crystal; space group; system; functional; remark; V/N [A^3/atom]; measured
TlCdBiCl6; P312, #149; -; MACE-MPA-0 (machine-learned potential); -; 34; -
GeSi2; I41/amd, #141; -; DFT-LDA; -; 21; -
Rh3Cd2Sb; P-3m1; -; r²SCAN; -; 16; -
Sc2S; P-3m1, #164; +2.4% uniaxial strain along [1-100]; PET-MAD-S 1.6 (machine-learned potential); -; 21; -
IrGaS; Pmn21, #31; -; rVV10; -; 17; -
Ga3PAsSb; Imm2, #44; -; PET-OMat-S (machine-learned potential); -; 25; -
K2PtCl6-type potassium hexahydridosilicate; -; -; DFT-LDA; -; 12; -
BaIrGe; P4/nmm, #129; +3% biaxial strain in the (001) plane; SevenNet-0 (machine-learned potential); doubtful: it relaxed to a cell whose proportions differ from the given one's by over 8%; 30; -
Mo2Ir; P-6m2, #187; -; PET-OMat-S (machine-learned potential); -; 15; -
Al3PN2; P3m1, #156; -; GGA-PBEsol; -; 13; -
Hf2Ti2Al3; P6/mmm, #191; -; HISS; -; 18; -
wurtzite ZnTe; P63mc; -2.4% biaxial strain in the (10-10) plane; rev-vdW-DF2; -; 29; unstrained ZnTe (P63mc): volume = 27.59 Å³/atom (diffraction)